Calculated properties

compound	space group	system	theory	remark	result	lab value
AsO2	P21	-	r2SCAN+rVV10	-	modulus of rigidity 12 GPa; E 31 GPa	-
Ag3TaTe4	P-43m, No. 215	-	HSE06	-	theoretical VBM–CBM gap 1.94 eV	-
Sc2Ti3C2N3	I4/mmm, No. 139	-	r²SCAN	-	ρ_calc 4.75 g/cc; signed distance to the hull of all other phases (positive above) 53 meV/atom; E_coh 6.79 eV/atom; density of states at the Fermi energy 0.17 per eV per atom	-
K2Mg[B6O7(OH)6]2·4H2O	P-1, No. 2	-	HSE06	-	theoretical VBM–CBM gap 7.47 eV	-
LaAlTeO6	P-31c	-	an estimate of Ce³⁺'s light (r2SCAN+U ΔSCF and a learned potential's force constants)	-	estimated Stokes shift for trivalent cerium 0.40 eV; estimated FWHM of each of the two Ce³⁺ emission bands at 300 K 298 meV	-
lutetium monoselenide	R3m, No. 160	-	r²SCAN	-	V/N 22.5 Å^3/atom	LuSe (Fm-3m): volume = 21.67 Å³/atom (diffraction)
cubic BaFeO3	Pm-3m	-	r2SCAN+U	-	enthalpy of formation -2.16 eV/atom	-
MnB31N32	P-43m, No. 215	-	r²SCAN	the magnetic order is undecided	magnetic moment 0.06 Bohr magnetons per atom	-
NbRuB2	Pnma, No. 62	-	r²SCAN	-	enthalpy of formation -0.56 eV/atom	-
Zn2PtO4	Imma, No. 74	-	HSE06	-	theoretical VBM–CBM gap 2.34 eV	-
Pd8InB	R-3	(2-1-13) surface	r²SCAN	-	γ_surf 1.51 J/m^2	-
GaRh3Se6	I41/amd, No. 141	-	r²SCAN	-	V/N 21.5 Å^3/atom	-